Calculations on CdCu2SiS4 in Pmn21 with r²SCANh, of the electrons alone, at long wavelengths yield a birefringence magnitude of 0.052 and a refractive index n of 2.479. With r²SCANh, of the electrons alone, at long wavelengths, we obtain for Mg2Ge2As3P in C2 a birefringence magnitude of 0.116 and a refractive index n of 2.989. With r²SCANh, of the electrons alone, at long wavelengths, we obtain for zirconium tin oxide (ZrSnO4) in Cmmm a birefringence magnitude of 0.139 and a refractive index n of 2.028. Calculations on alpha-strontium metatantalate with HSE06, of the electrons alone, at long wavelengths yield a birefringence magnitude of 0.157 and a refractive index n of 2.045. With HSE06, on the structure from r²SCAN, of the electrons alone, at long wavelengths, we obtain for zirconium vanadium oxide (Zr11VO24) in P1 a birefringence magnitude of 0.064 and a refractive index n of 2.146. With HSEsol, of the electrons alone, at long wavelengths, we obtain for cesium tin phosphide (Cs2SnP2) in Ibam a birefringence magnitude of 0.466 and a refractive index n of 2.294. With HSE06+D3, of the electrons alone, at long wavelengths, we obtain for AgGaTe2 in I-42d a birefringence magnitude of 0.006 and a refractive index n of 2.952. In experiments on it, the size of the birefringence is 0.017 (at 15000 nm) and the refractive index is 3 (infrared refractive index). With PBEsol+U, of the electrons alone, at long wavelengths, we obtain for RhNiTeO6 in P42nm a birefringence magnitude of 0.195 and a refractive index n of 3.133. Calculations on yttrium dititanate in P21/c with r²SCAN, of the electrons alone, at long wavelengths yield a birefringence magnitude of 0.029 and a refractive index n of 1.975. Experiment gives Y2Ti2O7 (Fd-3m) a refractive index of 2.34 (quoted bulk value). With r²SCANh, of the electrons alone, at long wavelengths, we obtain for indium aluminum nitride (InAl2N3) in Cmc21 a birefringence magnitude of 0.044 and a refractive index n of 2.202. With HSE06, of the electrons alone, at long wavelengths, we obtain for weberite-type TaLa3O7 in Cmcm a birefringence magnitude of 0.017 and a refractive index n of 2.044. With r²SCAN, of the electrons alone, at long wavelengths, we obtain for lanthanum zirconium oxide (La2ZrO5) in Pnma a birefringence magnitude of 0.063 and a refractive index n of 2.230.